CuHfN2 (P3m1); DFT (LDA); formation energy -0.9 eV atom⁻¹
GeSi<sub>5</sub> (P3m1); DFT-PBEsol; formation energy 0.0 eV atom⁻¹
MoSeTe (P3m1), P3m1 configuration, 14% heteroatomic pairs; PET-OMAD-S (machine-learned potential) (remark: doubtful: it includes the strain energy of another functional's geometry); formation energy -0.5 eV atom⁻¹
Pd<sub>2</sub>Ni<sub>2</sub>GeSi<sub>3</sub> (Pm); DFT (LDA) (remark: doubtful: it includes the strain energy of another functional's geometry); formation energy -0.5 eV atom⁻¹
Ca<sub>2</sub>TeSe (P4/mmm); MACE-MPA-0 (machine-learned potential); formation energy -1.8 eV atom⁻¹
NbW<sub>3</sub>S<sub>7</sub>Se (P3m1); MACE-MPA-0 (machine-learned potential) (remark: doubtful: it includes the strain energy of another functional's geometry); formation energy -0.8 eV atom⁻¹
PdCoMn<sub>2</sub> (P4/mmm); DFT (LDA); formation energy 0.2 eV atom⁻¹
Co<sub>6</sub>W<sub>7</sub>B<sub>8</sub> (P6/m); DFT-PBE; formation energy -0.3 eV atom⁻¹
HgCdSeTe (P3m1); PBE+D3(BJ); formation energy -0.3 eV atom⁻¹
MoTiCN (Cm); DFT-PBEsol; formation energy -0.7 eV atom⁻¹
Sn<sub>2</sub>SSe<sub>3</sub> (P-3m1), P-3m1 configuration, 25% heteroatomic pairs; PBE+D3(BJ); formation energy -0.4 eV atom⁻¹
VGeSi (I4mm); DFT-PBE; formation energy -0.2 eV atom⁻¹
ZrSiO<sub>4</sub> (Cmmm); SevenNet-l3i5 (machine-learned potential); formation energy -2.8 eV atom⁻¹; vs observed: ZrSiO4 (zircon, I41/amd): formation enthalpy = -2033.4 kJ/mol (298 K)
BSbO<sub>4</sub> (I4<sub>1</sub>/amd); SevenNet-l3i5 (machine-learned potential); formation energy -1.6 eV atom⁻¹
Cu2AuAg (Pmm2); DFT-PBEsol; formation energy 0.1 eV atom⁻¹
CuNa<sub>2</sub>ClBr<sub>2</sub> (P3m1); PET-MAD-S 1.6 (machine-learned potential); formation energy -1.4 eV atom⁻¹
alpha-Mg<sub>3</sub>Sb<sub>2</sub>; PET-OMAD-S (machine-learned potential); formation energy -0.4 eV atom⁻¹; vs observed: formation enthalpy = -68 kcal/mol
MnNb (R-3m); DFT-PBEsol; formation energy 0.3 eV atom⁻¹
ZnCuS<sub>2</sub> (C2/m); PET-OMAD-S (machine-learned potential); formation energy -0.3 eV atom⁻¹
InSc<sub>2</sub>N<sub>3</sub> (Immm); DFT (LDA) (remark: doubtful: it includes the strain energy of another functional's geometry); formation energy -1.5 eV atom⁻¹
tetragonal BaPbO3 (I4/mcm); DFT-PBEsol; formation energy -1.8 eV atom⁻¹
VHfS<sub>4</sub> (P2<sub>1</sub>/m); WC (remark: doubtful: it includes the strain energy of another functional's geometry); formation energy -1.3 eV atom⁻¹
Al<sub>5</sub>PtNi (R3m); AM05 (remark: doubtful: it includes the strain energy of another functional's geometry); formation energy -0.3 eV atom⁻¹
TaYO<sub>4</sub> (P2<sub>1</sub>/c); RPBE (remark: doubtful: it includes the strain energy of another functional's geometry); formation energy -3.1 eV atom⁻¹; vs observed: TaYO4 (M' monoclinic, P2/c): formation enthalpy = -2067 kJ/mol (powder, 298 K, oxide melt solution calorimetry with literature oxide enthalpies)